## Mn<sub>4</sub>SiC<sub>2</sub>As (P-6m2, No. 187)
DFT-HSE06 results
remark: not the ground state; doubtful
volume: 13 Å³ per atom

## La<sub>2</sub>GeI<sub>2</sub> (R-3m, No. 166), at 2 gigapascals
rev-vdW-DF2 results
volume: 35 Å³ per atom
experiment: La2GeI2 (R-3m) at ambient pressure: volume 37.51 Å³/atom (diffraction)

## As<sub>4</sub>GeS<sub>8</sub> (F-43m, No. 216), at 4.5 gigapascals
LAK results
volume: 22 Å³ per atom

## CrMn<sub>2</sub>SiS<sub>6</sub> (R3, No. 146)
SevenNet-0 (machine-learned potential) results
volume: 15 Å³ per atom

## AgCa<sub>2</sub>LiCl<sub>6</sub> (R3, No. 146)
vdW-DF results
volume: 27 Å³ per atom

## SnInTa<sub>4</sub>C<sub>2</sub> (P-6m2, No. 187)
HSEsol results
volume: 15 Å³ per atom

## Rb2MgMnF6 (P4/mmm), +1% biaxial strain in the (001) plane
DFT-PBEsol results
remark: not the ground state
volume: 14 Å³ per atom

## Ag3AlGa2S6 (P31m), P31m order with 67% unlike pairs
DFT-r2SCAN results
volume: 19 Å³ per atom

## Bi<sub>2</sub>NiFeZr<sub>4</sub> (Pm, No. 6)
DFT-r2SCAN results
volume: 21 Å³ per atom

## V<sub>2</sub>MgO<sub>2</sub>F<sub>8</sub> (C2/m, No. 12), at 1 gigapascals
rev-vdW-DF2 results
volume: 14 Å³ per atom

## Al<sub>2</sub>Ca (R-3m, No. 166)
TM results
remark: doubtful: it relaxed to a cell whose proportions differ from the given one's by over 8%
volume: 23 Å³ per atom
experiment: Al2Ca (Fd-3m): volume 21.49 Å³/atom (diffraction)

## InLaSe<sub>2</sub> (Pm, No. 6)
optB88-vdW results
volume: 27 Å³ per atom

## SrGe2P2 (R-3m)
rev-vdW-DF2 results
volume: 22 Å³ per atom

## Mg4PbP2As2 (P4/mmm)
DFT-PBEsol results
volume: 24 Å³ per atom

## GaMn<sub>4</sub>C<sub>2</sub>As (P-6m2, No. 187)
DFT-PBEsol results
volume: 11 Å³ per atom

## InCoMn<sub>2</sub> (F-43m, No. 216)
MACE-MPA-0 (machine-learned potential) results
volume: 14 Å³ per atom

## MnAu<sub>2</sub>GeSe<sub>4</sub> (I-42m, No. 121)
DFT-r2SCAN results
volume: 25 Å³ per atom

## Sc<sub>2</sub>TlRbTe<sub>4</sub> (P-6m2, No. 187)
HSEsol results
volume: 32 Å³ per atom

## Fe<sub>13</sub>Ge<sub>3</sub> (Pm-3m, No. 221), ε<sub>biax</sub> = +0.75% in the (001) plane
DFT-r2SCAN results
remark: doubtful
volume: 12 Å³ per atom

## scandium antimonide (P6<sub>3</sub>/mmc, No. 194), wurtzite-type initial configuration
SevenNet-0 (machine-learned potential) results
volume: 32 Å³ per atom
experiment: ScSb (Fm-3m): volume 25.14 Å³/atom (diffraction)

## CoNiP (P4/nmm), -1.5% biaxial strain in the (100) plane
DFT-PBEsol results
volume: 10 Å³ per atom

## ScB<sub>3</sub>N<sub>4</sub> (P-43m, No. 215), P-42m configuration
DFT-HSE06 results
volume: 8 Å³ per atom

## scheelite-type NaO4I (I41/a)
PET-OMAD-S (machine-learned potential) results
volume: 14 Å³ per atom
experiment: volume 14.18 Å³/atom (diffraction)

## PbFeBa<sub>2</sub>O<sub>6</sub> (Fm-3m, No. 225), at 6 gigapascals
DFT-r2SCAN results
remark: not the ground state
volume: 13 Å³ per atom